{"compound": "Ta₂ScLuO₈", "space_group": "Cm, No. 8", "system": "uniaxially strained by -1% along [100]", "method": "PET-MAD-S 1.6 (machine-learned potential)", "V/N [A^3/atom]": 14}
{"compound": "VTiTa₃C₅", "space_group": "I4mm, No. 107", "system": "uniaxially strained by +0.75% along [001]", "method": "MACE-MPA-0 (machine-learned potential)", "V/N [A^3/atom]": 11}
{"compound": "CrPdO₂", "space_group": "C2/m, No. 12", "system": "uniaxially strained by -1.5% along [010]", "measured": "CrPdO2 (R-3m): ordered moment 2.2 μB (for Cr, at 2 K, by neutron diffraction, on a single crystal)", "method": "DFT-r2SCAN", "average DOS within approximately ±0.4 eV of the Fermi level [states/eV per atom]": 0.152, "maximum local spin moment [μB]": 2.239}
{"compound": "GeSiC2", "space_group": "I-42d", "method": "MS2", "theoretical band gap [eV]": 1.8}
{"compound": "NiFe₃Li₃O₈", "space_group": "R-3m, No. 166", "method": "PET-OMat-S (machine-learned potential)", "V/N [A^3/atom]": 10}
{"compound": "CuTi", "space_group": "P-6m2, No. 187", "method": "WC", "average DOS within approximately ±0.2 eV of the Fermi level [states/eV per atom]": 1.084, "average Fermi velocity [10⁵ m/s]": 2.898}
{"compound": "GaInNAs", "space_group": "R3m", "system": "at 1 GPa", "method": "rVV10", "unit-cell edge length a [angstrom]": 3.153, "unit cell dimension c [angstrom]": 26.36, "crystal density [g cm⁻³]": 6.005, "mean nearest-neighbor separation [angstrom]": 2.177, "shortest Ga nearest-neighbour distance [angstrom]": 1.940, "d_max from Ga to its first coordination shell [angstrom]": 1.940}
{"compound": "PbAl2HfO6", "space_group": "Imm2", "method": "SevenNet-l3i5 (machine-learned potential)", "V/N [A^3/atom]": 11}
{"compound": "copper tungsten sulfide (Cu₂WS₄)", "system": "freestanding sheet, ε_biax = +2% in plane", "method": "DFT-PBEsol", "lowest zone-centre optic mode frequency (negative when imaginary) [cm^-1]": 91.43}
{"compound": "Ga₆PAs₃Sb₂", "space_group": "P3m1, No. 156", "method": "MACE-MPA-0 (machine-learned potential)", "V/N [A^3/atom]": 20}
{"compound": "V₂TiHfN₄", "space_group": "P2/m, No. 10", "method": "SevenNet-l3i5 (machine-learned potential)", "V/N [A^3/atom]": 10}
{"compound": "cuprite (cuprous oxide)", "system": "uniaxially strained by +2% along [110]", "measured": "unstrained Cu2O (Pn-3m): hole mass 0.56 m_e", "method": "DFT-PBE", "directional harmonic mean hole mass ⟨1/mh*⟩⁻¹ [m₀]": 0.450, "strain energy [meV/atom]": 0.408, "axial stress under uniaxial loading (tensile positive) [GPa]": 0.503}
{"compound": "t-hafnium oxide", "system": "biaxially strained by +4.5% in the (001) plane, cell otherwise fixed", "measured": "unstrained HfO2 (phase not stated): band gap 5.5 eV (approximate)", "method": "rev-vdW-DF2", "theoretical band gap [eV]": 3.9}
{"compound": "B2 LuMg", "measured": "a = 3.727 Å (CsCl type, 298 K)", "method": "DFT-PBEsol", "crystal density [g cm⁻³]": 6.644, "mean nearest-neighbor separation [angstrom]": 3.186, "unit-cell edge length a [angstrom]": 3.679, "average Lu-site bond length (8 nearest neighbors) [angstrom]": 3.186}
{"compound": "MoWS₂Se₂", "space_group": "Pm, No. 6", "method": "PBE+D3(BJ)", "unit-cell edge length a [angstrom]": 5.568, "lattice constant b [angstrom]": 3.217, "unit cell dimension c [angstrom]": 12.57, "crystal density [g cm⁻³]": 7.487, "mean nearest-neighbor separation [angstrom]": 2.446, "interaxial angle β in the conventional cell [deg]": 98.60}
{"compound": "yttrium chromite (YCrO₃)", "space_group": "Pnma, No. 62", "system": "↑↓↑↓ spin stacking of (001) planes", "method": "DFT-HSE06", "theoretical band gap [eV]": 4.2}
{"compound": "alpha-PbO", "space_group": "P4/nmm", "method": "r²SCAN+rVV10", "directional harmonic mean hole mass ⟨1/mh*⟩⁻¹ [m₀]": 2.748}
{"compound": "cadmium antimonide (CdSb)", "space_group": "P4/mmm, No. 123", "method": "DFT-PBEsol", "remark": "doubtful", "average Fermi velocity [10⁵ m/s]": 10.04}
{"compound": "TaPb₂FeO₆", "space_group": "Fm-3m, No. 225", "method": "SevenNet-l3i5 (machine-learned potential)", "remark": "not the ground state", "V/N [A^3/atom]": 13}
{"compound": "Cu3Au-type Ni₃Mn", "method": "DFT-PBEsol", "lowest zone-centre optic mode frequency (negative when imaginary) [cm^-1]": 223.5}
{"compound": "B1 silicon carbide", "measured": "SiC (24-layer polytype, R3m): volume 10.37 Å³/atom (diffraction)", "method": "non-SCC DFTB (tight binding)", "V/N [A^3/atom]": 11}
{"compound": "Zn₂HgCdSe₄", "space_group": "P3m1, No. 156", "system": "P3m1 ordering, 30% unlike pairs", "method": "RPBE+D3", "remark": "doubtful: it includes the strain energy of another functional's geometry", "energy relative to the P3m1 ordering with 20% unlike pairs [meV/atom]": 0.131}
{"compound": "PtNa₂O₂", "space_group": "Immm, No. 71", "system": "uniaxially strained by +1% along [001]", "method": "DFT-r2SCAN", "lowest zone-centre optic mode frequency (negative when imaginary) [cm^-1]": 134.0, "mean clamped-ion dielectric constant": 4.133, "n_avg (long-wavelength limit, mean over directions)": 2.033}
{"compound": "zinc-blende cadmium telluride", "space_group": "F-43m, No. 216", "system": "under biaxial strain of -2% in the (001) plane", "measured": "unstrained CdTe (F-43m): highest zone-centre phonon 141 cm⁻¹ (Raman scattering)", "method": "DFT-PBEsol", "remark": "without LO-TO splitting", "highest optical phonon frequency at Γ [cm^-1]": 148}